First-principles data

Task: estimate the rSCAN result for the (110) surface of tetragonal CaClPSr (space group P4/mmm, no. 123) (12.1 Å film).
Answer: valence band maximum below the vacuum level 3.56 eV

Experimentally, Sb2Se3 (orthorhombic, Pbnm setting, Pnma) has an ionisation energy of 5.13 eV ((100) face, XPS valence band edge and secondary electron cut-off).
Task: estimate the LDA result for a 2D form of rhombohedral antimony triselenide (1 layer).
Answer: valence band maximum below the vacuum level 5.43 eV

Task: estimate the MS2 result for a sheet of Cd2I3Cl (space group R-3m) (1 layer).
Answer: valence band maximum below the vacuum level 6.53 eV

Q: What does PBE+D3(BJ) give for a 2D form of rhombohedral BiSbTe3 (space group R3m, no. 160) (3 layers) (remark: doubtful)?
A: The valence band maximum below the vacuum level is 4.80 eV.